Experimentally, Al0.5In0.5N (alloy, wurtzite, P63mc) has an optical gap of 2.56 eV (film, sputtered on sapphire, degenerate n-type 10^20-10^21 cm-3, Burstein-Moss shifted). With WC, we obtain for InAlN2 (space group P3m1) (-1.6% biaxial strain in the (0001) plane) a calculated band gap of 0.85 eV.

In experiments on unstrained RuO2 (P42/mnm), the volume is 10.45 Å³/atom (diffraction). With DFT-LDA, we obtain for rutile ruthenia (under uniaxial strain of +2.25% in the [110] direction) a volume of 10.2 Å^3/atom.

With DFT (PBEsol), we obtain for B2 IrAl (space group Pm-3m) ((001) plane strained biaxially by -0.5%) an isotropically averaged Drude plasma energy of 4.346 eV, a Drude ħω_p (ab-plane component) of 4.273 eV, a c-axis Drude plasma frequency of 4.488 eV, a direction-averaged resistivity scaling figure of merit (ρ0λ) of 23.59 10⁻¹⁶ Ω m², a basal-plane ρλ of 25.46 10⁻¹⁶ Ω m² and a ρλ product along [001] of 20.56 10⁻¹⁶ Ω m².

Calculations on Mg3Sb2 (space group P-3m1) (at 3 GPa) with DFT (PBEsol) (remark: without LO-TO splitting) yield a highest phonon wavenumber at q = 0 (without LO–TO splitting) of 260 1/cm.

With TPSS, we obtain for AlB3N4 (space group P-43m) a ΔEf of -0.98 eV per atom.

With DFT (PBEsol), we obtain for titanium monosilicide (space group Fm-3m) a volume of 16.0 Å^3/atom.

With LAK, we obtain for scandium aluminum nitride (Sc3AlN4) (space group I4/mmm) ((001) biaxial strain, ε∥ = +1%, ε⊥ = 0) a calculated smallest direct gap of 1.012 eV.

With r2SCAN meta-GGA, we obtain for AlTiCN (space group R3m) a D(E) averaged from about 0.2 eV below to about 0.2 eV above EF of 0.031 states/eV per atom.

In experiments on Pt3Sn (Pm-3m), the volume is 16.00 Å³/atom (diffraction). With PET-OMat-S (machine-learned potential), we obtain for L12 Pt3Sn (space group Pm-3m) a volume of 16.7 Å^3/atom.

With PET-OMAD-S (machine-learned potential), we obtain for hafnium palladium silicide (HfPdSi) (space group Pnma) a G_VRH of 90.02 GPa, a Young's modulus (Voigt–Reuss–Hill average) of 228.6 GPa, a Poisson's ratio from the Hill-averaged bulk and shear moduli of 0.269, a longitudinal wave velocity of the polycrystalline aggregate of 5.096 km s⁻¹, a vt (polycrystal) of 2.863 km s⁻¹ and a Debye characteristic temperature from elastic data of 378.2 K.

As measured, ZrC (Fm-3m) has a volume of 12.98 Å³/atom (298 K, diffraction). With DFT (PBE), we obtain for rocksalt zirconium(IV) carbide (space group Fm-3m) a volume of 13.0 Å^3/atom.

With PET-OMat-S (machine-learned potential), we obtain for scandium aluminum nitride (ScAlN2) (space group P-4m2) ((100) plane strained biaxially by +0.75%) a volume of 12.7 Å^3/atom.

Calculations on SrCP2 (space group R-3m) with DFT (PBEsol) yield a calculated smallest direct gap of 0.791 eV.

As measured, BeSO4 (I-4) has a formation enthalpy of -1196 kJ/mol (298 K). Calculations on α-anhydrous beryllium sulfate with DFT-LDA yield a ΔEf of -2.17 eV per atom.

With PET-OMAD-S (machine-learned potential), we obtain for Sr3PbTe4 (space group Pm-3m) (remark: doubtful: the cell and its end members may not have kept one structure) an energy of mixing ΔE_mix (reference states: SrTe and PbTe, both in space group Fm-3m) of 3.555 meV atom⁻¹.

As measured, SnS (Fm-3m) has a = 5.8 Å (diffraction). As measured, SnS (orthorhombic, Pnma) has a density of 5.22 g/cm³ (298 K). With r2SCAN meta-GGA, we obtain for rock-salt SnS (space group Fm-3m) a crystallographic density Dx of 5.106 g/cm3, an avg. NN distance rNN of 2.905 Å, an a-axis lattice constant of 5.810 Å and an average distance from the Sn site to its 6 nearest neighbors of 2.905 Å.

In experiments on unstrained TiCu (amorphous), the density is 6.25 g/cm³. In experiments on unstrained TiCu (γ, B11, P4/nmm), a = 3.11, c = 5.89 Å. With DFT (PBEsol), we obtain for gamma-TiCu ((110) plane strained biaxially by -2.4%) an a-axis lattice constant of 3.068 Å, a cell length c of 5.695 Å, a crystallographic density Dx of 6.910 g/cm3, an avg. NN distance rNN of 2.505 Å, a minimum first-shell coordination distance d_min of Ti of 2.540 Å and a d_max from Ti to its first coordination shell of 3.068 Å.

Calculations on sodium lithium antimonide (NaLi2Sb) (space group Fm-3m) with r2SCAN0 yield a calculated smallest direct gap of 3.669 eV.

When YAg (Pm-3m) is measured, a = 3.62 Å (CsCl type, 298 K). With DFT (PBEsol), we obtain for B2 YAg a crystallographic density Dx of 7.103 g/cm3, an avg. NN distance rNN of 3.103 Å, an a-axis lattice constant of 3.583 Å and an average distance from the Ag site to its 8 nearest neighbors of 3.103 Å.

Calculations on B1 hafnium(III) nitride ((110) biaxial strain, ε∥ = -3.6%, ε⊥ = 0) with PET-OMAD-S (machine-learned potential) yield a ΔE vs. the undeformed cell of 60.71 meV atom⁻¹ and a mean in-plane stress σ∥ (positive = tensile) of -26.59 GPa.

With WC, we obtain for intermetallic RuCu2Al (space group F-43m) (with the lattice vectors of NiCu2Al) an average band velocity magnitude at EF of 5.651 10⁵ m/s.

With DFT (PBEsol), we obtain for AlBNP (space group P3m1) (+1% uniaxial strain along [11-20]) a hole eff. mass (directional harmonic avg.) of 0.393 m_e, a G_VRH of 114.3 GPa, a Young's modulus (Voigt–Reuss–Hill average) of 279.1 GPa, a ΔE vs. the undeformed cell of 1.178 meV atom⁻¹ and a uniaxial stress (+ tensile, − compressive) of 3.316 GPa.

Experimentally, unstrained RbYS2 (R-3m) has a = 4.044 Å (X-ray diffraction). With DFT (PBEsol), we obtain for rubidium yttrium sulfide (RbYS2) (space group R-3m) ((0001) plane strained biaxially by -1%) an a-axis lattice constant of 3.977 Å, a cell length c of 22.80 Å, a crystallographic density Dx of 3.805 g/cm3, an avg. NN distance rNN of 2.865 Å, a minimum first-shell coordination distance d_min of S of 2.732 Å and a d_max from S to its first coordination shell of 2.732 Å.

Calculations on intermetallic RhIrAl2 (space group P4/mmm) with DFT (PBE) yield a bulk elastic modulus of 213 GPa.